Within r²SCAN+D4, CaMgPO4F in C2/c (+2.25% shear strain between [100] and [010]) is found to have a calculated band gap of 6.61 eV. Zn3SnSe4 in R3m, rhombohedral was studied in PET-OMat-S (machine-learned potential), where its volume equals 26.6 Å³ per atom. SnSiGe3O9 in C2, monoclinic was studied in HSE06, where its formation energy equals -1.80 eV per atom. CuPN2 in I-42d, tetragonal was studied in GAM, where its lowest optical phonon at the zone centre (negative if imaginary) equals 95.08 cm⁻¹, its mean electronic relative permittivity equals 5.856, its long-wavelength refractive index (mean over directions) equals 2.420 and its birefringence (extraordinary less ordinary index) equals -0.026. LuZr2N3 in P-3m1 was studied in HSE06, where its formation energy equals -1.88 eV per atom. SnHgPb3Te5 in R3m, rhombohedral was studied in PBEsol, where its density equals 8.303 g/cm³, its mean distance to the nearest neighbour equals 3.133 Å, its lattice constant a equals 4.481 Å, its lattice constant c equals 54.47 Å and its mean distance from the Hg site to its 6 nearest neighbours equals 3.060 Å. Sr3Ba3S2Se4 in C2, monoclinic was studied in PBEsol, where its lowest optical phonon at the zone centre (negative if imaginary) equals 73.80 cm⁻¹, its mean electronic relative permittivity equals 5.311 and its long-wavelength refractive index (mean over directions) equals 2.304. Within TM, Fe2V in I4/mmm, tetragonal (remark: doubtful) is found to have a calculated band gap of 0.00 eV. Within HISS, Cr3Sr2As2O2 in I-4m2, tetragonal (8 GPa) is found to have a volume of 15.6 Å³ per atom. Within PBEsol, Ni6Zn2N in Fm-3m is found to have a Poisson's ratio (Hill average) of 0.356, a longitudinal speed of sound in a polycrystal of 5.830 km/s, a transverse speed of sound in a polycrystal of 2.754 km/s and an elastic Debye temperature of 422.7 K. Cs2Ge2BrCl5 in Cm was studied in TASK, where its calculated band gap equals 3.74 eV. K2ThSnSeS3 in Pm was studied in r²SCAN+D3(BJ)-ATM (remark: doubtful), where its hole mass (harmonic mean over directions) equals 0.610 m_e. As measured, WS2 (P63/mmc) has a highest zone-centre phonon of 438 cm⁻¹ (at 300 K, by infrared reflectance, on a pressed pellet). 2H-tungsten disulfide in P6_3/mmc, hexagonal (+4.5% [0001]/[1-100] shear strain) was studied in GFN1-xTB (tight binding) (remark: doubtful: it relaxed to a cell whose proportions differ from the given one's by over 8%; without LO-TO splitting), where its highest zone-center phonon frequency equals 450 cm⁻¹. Ga3Zn2Mg in Cmmm, orthorhombic was studied in PBEsol, where its lattice constant a equals 4.093 Å, its lattice constant b equals 12.12 Å, its lattice constant c equals 3.996 Å, its density equals 6.102 g/cm³ and its mean distance to the nearest neighbour equals 2.795 Å. Within rMS-RPBEl, Ti2C (dititanium carbide) in Fd-3m, cubic is found to have a density of states within about 0.4 eV of the Fermi level of 0.525 states/eV per atom. Within HSE06, Al3Ga2O8 in C2/m, monoclinic (+2% isotropic strain within the (010) plane) is found to have a density of states within about 0.4 eV of the Fermi level of 0.308 states/eV per atom, an energy relative to the unstrained cell of 8.815 meV/atom and a mean in-plane stress, positive in tension of 7.004 GPa. LaYV2O8 in I-4m2 (at 3 GPa) was studied in MACE-MPA-0 (machine-learned potential), where its volume equals 14.4 Å³ per atom. InGeAsS in P3m1, trigonal was studied in mBEEF, where its mean electron effective mass equals 0.15 electron masses. InScAl6N8 in P3m1 was studied in WC (remark: doubtful: it includes the strain energy of another functional's geometry), where its formation energy equals -1.28 eV per atom. Within HSE06, Ag3Zn in Pm-3m, cubic is found to have a lowest optical phonon at the zone centre (negative if imaginary) of 98.06 cm⁻¹. SnInSr in P6_3mc, hexagonal was studied in HSE06, where its density of states within about 0.2 eV of the Fermi level equals 0.450 states/eV per atom. In experiments on GaInZn4O7 (amorphous), the optical gap is 2.85 eV (298 K, nominal target composition, film Zn content differs, Tauc plot). Within HSE06, GaInZn4O7 in P6_3/mmc, hexagonal (uniaxial strain ε = +1% along [1-100]) is found to have a calculated band gap of 2.77 eV. Within optPBE-vdW, Sc2Co3Ga in R-3m (at 5 GPa) is found to have a density of states within about 0.2 eV of the Fermi level of 1.155 states/eV per atom. Within mBEEF, Pt4Mo in I4/m, tetragonal is found to have a density of states within about 0.2 eV of the Fermi level of 0.877 states/eV per atom.